Q: What does HSE06 hybrid DFT give for wurtzite CdTe (P63mc)?
A: The calculated direct band gap is 1.218 eV.
As measured, CdTe (wurtzite, P63mc) has a band gap of 1.53 eV (nanostructure, micro-photoluminescence).

Q: What does DFT (PBE) give for B2 FeCo (Pm-3m) (+2% biaxial strain parallel to (001), zero out-of-plane strain)?
A: The magnetization M is 2.28 Bohr magnetons per atom.
Experiment gives unstrained FeCo (Pm-3m) a saturation moment per atom of 2.5 μB (0 K).

Q: What does DFT (PBEsol) give for ZrHfSi2 (P21/m)?
A: The a is 5.240 Å, the b lattice parameter is 3.766 Å, the c-axis length is 6.884 Å, the volumetric mass density is 7.969 g cm⁻³, the average nearest-neighbor distance is 2.577 Å and the β angle of the conventional unit cell is 90.20 deg.

Q: What does EAM (force field) give for Fe2Co3Ni3 (P4mm) (-1.5% biaxial strain in the (001) plane)?
A: The strain energy per atom is 2.092 meV/atom and the direction-averaged in-plane stress σip (positive for tension) is -2.271 GPa.

Task: estimate the DFT (PBEsol) result for InTaScC (P6_3mc) (-0.8% biaxial strain parallel to (0001)).
Answer: electronic DOS in a window of about ±0.2 eV centered on the Fermi energy 0.288 states/eV per atom, strain energy per atom 2.408 meV/atom and direction-averaged in-plane stress σip (positive for tension) -2.724 GPa

Q: What does DFT-LDA give for AlInN2 (R-3m)?
A: The B0 is 223 GPa.

Task: estimate the r2SCAN meta-GGA result for anti-CdCl2-type Cs2O (R-3m) (-2.25% biaxial strain in the (0001) plane) (remark: without LO-TO splitting).
Answer: maximum zone-center phonon frequency (no LO-TO splitting) 299 1/cm

Q: What does PET-MAD-S 1.6 (machine-learned potential) give for SiGe (Fmmm) (remark: without LO-TO splitting)?
A: The maximum zone-center phonon frequency (no LO-TO splitting) is 493 1/cm.
As measured, Si0.5Ge0.5 (diamond-type random alloy, Fd-3m) has a highest zone-centre phonon of 490 cm⁻¹ (film, 300 K, Raman scattering).

Task: estimate the PBE+D3(BJ) result for TiPtSe4 (P2/m).
Answer: mean atomic volume 20.7 Å³ per atom

Q: What does GFN1-xTB (tight binding) give for Mo2S3Se (P3m1) (uniaxially strained by -1% along [1-100]) (remark: doubtful: it relaxed to a cell whose proportions differ from the given one's by over 8%)?
A: The mean atomic volume is 18.3 Å³ per atom.

Q: What does DFT (PBE) give for Zr2LaNaO6 (I-42m) (-3% biaxial strain parallel to (001))?
A: The a is 5.563 Å, the c-axis length is 8.568 Å, the volumetric mass density is 5.516 g cm⁻³, the average nearest-neighbor distance is 2.173 Å, the min. Na–1NN distance is 2.684 Å and the longest Na bond length in the first coordination shell is 2.781 Å.

Q: What does DFT (PBEsol) give for GaInAs2 (P3m1) (-0.75% biaxial strain parallel to (11-20))?
A: The out-of-plane strain ε⊥ for the (11-20) orientation is 0.584 %.

Task: estimate the r2SCAN meta-GGA result for InGa2AlSb4 (R3m) (remark: doubtful: the gap is so narrow that the bands may be inverted).
Answer: CBM effective mass 0.03 m₀

Q: What does r2SCAN meta-GGA give for AgCo3 (P-6m2) (in the Co3Pd lattice)?
A: The electronic DOS in a window of about ±0.2 eV centered on the Fermi energy is 0.759 states/eV per atom, the Fermi velocity averaged over the Fermi surface is 3.366 10⁵ m/s, the spin polarization P close to the Fermi level is -66.49 % and the largest on-site spin moment is 1.907 Bohr magnetons.

Q: What does revPBE give for Pt2BaS3 (P4_12_12)?
A: The calculated electronic band gap is 0.93 eV.

Task: estimate the DFT (PBEsol) result for Lu2O3 (P6/mmm).
Answer: static εr 10.2
Experimentally, Lu2O3 (Ia-3) has a static permittivity of 12.5 (polycrystal, 298 K).

Q: What does r2SCAN meta-GGA give for Fe2BaC2O7 (Cmcm)?
A: The largest on-site spin moment is 3.480 Bohr magnetons.

Task: estimate the DFT (PBEsol) result for BiNbLi2O6 (R-3) (+2.4% biaxial strain parallel to (0001)).
Answer: a 5.336 Å, c-axis length 13.99 Å, volumetric mass density 5.949 g cm⁻³, average nearest-neighbor distance 2.001 Å, min. Li–1NN distance 1.994 Å and longest Li bond length in the first coordination shell 1.994 Å

Q: What does MACE-MPA-0 (machine-learned potential) give for Al6NbTi (C2/m)?
A: The B0 is 142 GPa.

Task: estimate the DFT (PBE) result for Ga2Al2AsP3 (Fmm2) (+2% uniaxial strain along [010]).
Answer: longest Ga bond length in the first coordination shell 2.468 Å and ⟨ε⊥⟩ -0.465 %

Task: estimate the r2SCAN meta-GGA result for TiHf2GeO8 (P2) (uniaxially strained by -1.5% along [001]) (remark: doubtful).
Answer: CBM effective mass 1.24 m₀

Task: estimate the PET-MAD-S 1.6 (machine-learned potential) result for titanium orthosilicate (Cmmm) (+3% biaxial strain parallel to (001), zero out-of-plane strain).
Answer: strain energy per atom 24.52 meV/atom and direction-averaged in-plane stress σip (positive for tension) 13.11 GPa

Q: What does DFT (PBEsol) give for ZrTi2N3 (P2/m)?
A: The mean atomic volume is 10.2 Å³ per atom.

Task: estimate the AM05 result for collapsed tetragonal Fe2LaAs2.
Answer: mean atomic volume 16.8 Å³ per atom

Task: estimate the AM05 result for lithium tantalate (R-3c) (at p = 16 GPa).
Answer: calculated electronic band gap 3.35 eV
In experiments on LiTaO3 (R3c) at ambient pressure, the band gap is 4.7 eV.

Task: estimate the DFT (PBEsol) result for YScGa4N6 (Cm) (-0.8% biaxial strain in the (100) plane).
Answer: strain energy per atom 1.185 meV/atom and direction-averaged in-plane stress σip (positive for tension) -1.779 GPa

Q: What does DFT (PBEsol) give for Cd4SeSTe2 (Pm) (+1.2% biaxial strain parallel to (001))?
A: The strain energy per atom is 1.528 meV/atom and the direction-averaged in-plane stress σip (positive for tension) is 0.750 GPa.

Q: What does SevenNet-0 (machine-learned potential) give for HfNbCl6 (Fm-3m)?
A: The formation energy is -1.27 eV atom⁻¹.

Q: What does DFT (PBEsol) give for Nb7MoN8 (Pmmm)?
A: The formation energy is -1.09 eV atom⁻¹.

Task: estimate the mBJ result for rhombohedral BFO (R3c) (at p = 2.5 GPa).
Answer: magnetization M 0.00 Bohr magnetons per atom
Experiment gives BiFeO3 (perovskite) a saturation moment per atom of 0.01 μB (in a saturating field, 5 K, weak ferromagnetism of canted antiferromagnet, epitaxial film, SQUID magnetometry).

Task: estimate the optB88-vdW result for Cu3Au-type Pt3Mn (AFM, alternating (110) planes).
Answer: magnetization M 0.00 Bohr magnetons per atom
In the lab, Pt3Mn (Cu3Au type, Pm-3m) shows a saturation moment per atom of 1.03 μB (77 K).

Task: estimate the PET-MAD-S 1.6+D3(BJ) (machine-learned potential) result for NbTaAl2O8 (Cm) (-3% biaxial strain parallel to (001)).
Answer: strain energy per atom 20.42 meV/atom and direction-averaged in-plane stress σip (positive for tension) -8.932 GPa